* orthorhombic La₂RhZn₃ in No. 25, Cu at the Rh position, substitution level 1/4: r2SCAN lattice parameter a 3.902 Å, b 4.512 Å, c 7.645 Å, ⟨dNN⟩ (dopant site, 3-fold coordination) 2.546 Å, relative change in volume per atom -0.388 %
* (110) monoclinic Fe₂Pt₄Ni₃ surface in No. 12, thickness t = 10.2 Å: PBEsol magnetization M 1.05 μ_B/atom
* hexagonal TaWGe in No. 189: PET-MAD-S 1.6 (machine-learned potential) bulk modulus B 215 GPa
* monoclinic W₅Si₃ in No. 15, Cd at the W position (6-fold site), substitution level 1/20: PBEsol mean density of states in a window of roughly ±0.4 eV centred on EF 0.569 states/eV per atom
* (001) pyrite-type FeTe₂ surface, thickness t = 6.2 Å: r²SCAN+rVV10 calculated Eg 0.47 eV; vs experimental value: bulk FeTe2 (Pnnm): band gap 0.35 eV (electrical transport)
* monoclinic Na₂Li₂ZrO₄ in No. 12: PBEsol calculated Eg 3.47 eV
* (100) tetragonal CaCoNiSi₂ surface in No. 119, thickness t = 7.7 Å: HSE06 (remark: doubtful: the cells may differ in a second way, such as a distortion that only some of them made, so their differences needn't come from the stated change) mean density of states in a window of roughly ±0.2 eV centred on EF 0.440 states/eV per atom
* cubic VFe₄Au in No. 216: PBEsol (remark: doubtful) mean density of states in a window of roughly ±0.4 eV centred on EF 0.747 states/eV per atom, electron spin polarization in an energy window around EF -11.48 %, largest single-site spin moment (m_max) 1.890 μ_B
* IrNiSn4 in P4/mmm, (101) surface, 7.2 Å film: BEEF-vdW calculated Eg 0.00 eV
* (311) L12-ordered Fe₃Pt surface, thickness t = 4.4 Å: PBEsol work function φ 4.76 eV
* (010) orthorhombic Al₅PAsSb₃ surface in No. 44, thickness t = 8.4 Å: SOGGA (remark: doubtful: it includes the strain energy of another functional's geometry) surface energy σ 0.69 J/m2
* IrNi3Si2 in Pmc21, neutral Si vacancy (next to 1 Ir and 8 Ni), 24-atom cell: PBEsol mean density of states in a window of roughly ±0.4 eV centred on EF 0.645 states/eV per atom
* TiNb in P4/nmm, (001) surface, 19.3 Å film: PBEsol surface energy σ 1.70 J/m2
* Pb7Se4Te3 in Cm, P substituting for Se (site 2 of 4), 1 in 12: r2SCAN (remark: doubtful: it includes the strain energy of another functional's geometry) substitutional energy 2.01 eV
* PtCu₄, (001)-oriented film, ~7 Å thick, outermost Cu replaced by Fe: PBEsol work function φ 4.85 eV
* Mg₂MnCl₆, nanosheet: PBEsol CBM depth below vacuum 4.42 eV
* (010) monoclinic La₂WMoC₃ surface in No. 8, thickness t = 6.8 Å: HISS mean density of states in a window of roughly ±0.2 eV centred on EF 0.450 states/eV per atom
* trigonal BaLa₂Co in No. 164: HSE06 mean density of states in a window of roughly ±0.2 eV centred on EF 0.889 states/eV per atom, mean carrier speed at the Fermi energy 3.080 10⁵ m/s
* rhombohedral Ca₂RhPt₃ in No. 166, Au at the Pt position, substitution level 1/12: r2SCAN substitutional energy 0.73 eV
* rhombohedral InGaSSe₂ in No. 160: r²SCAN+D3(BJ) mh* (harmonic average over directions) 0.548 m_e
* hexagonal Mg₁₄NiSn in No. 187, neutral interstitial B, simulation box of 32 atoms: HISS mean density of states in a window of roughly ±0.4 eV centred on EF 0.306 states/eV per atom
* (100) tetragonal Cu₈Sb surface in No. 139, thickness t = 7.8 Å: HSE06 (remark: doubtful) work function φ 4.22 eV
* orthorhombic SrPtZn in No. 62: r²SCAN+SOC mean density of states in a window of roughly ±0.4 eV centred on EF 0.321 states/eV per atom
* LiLuF4 in I41/a, (001) surface, 10.5 Å film: PBEsol CBM depth below vacuum 2.00 eV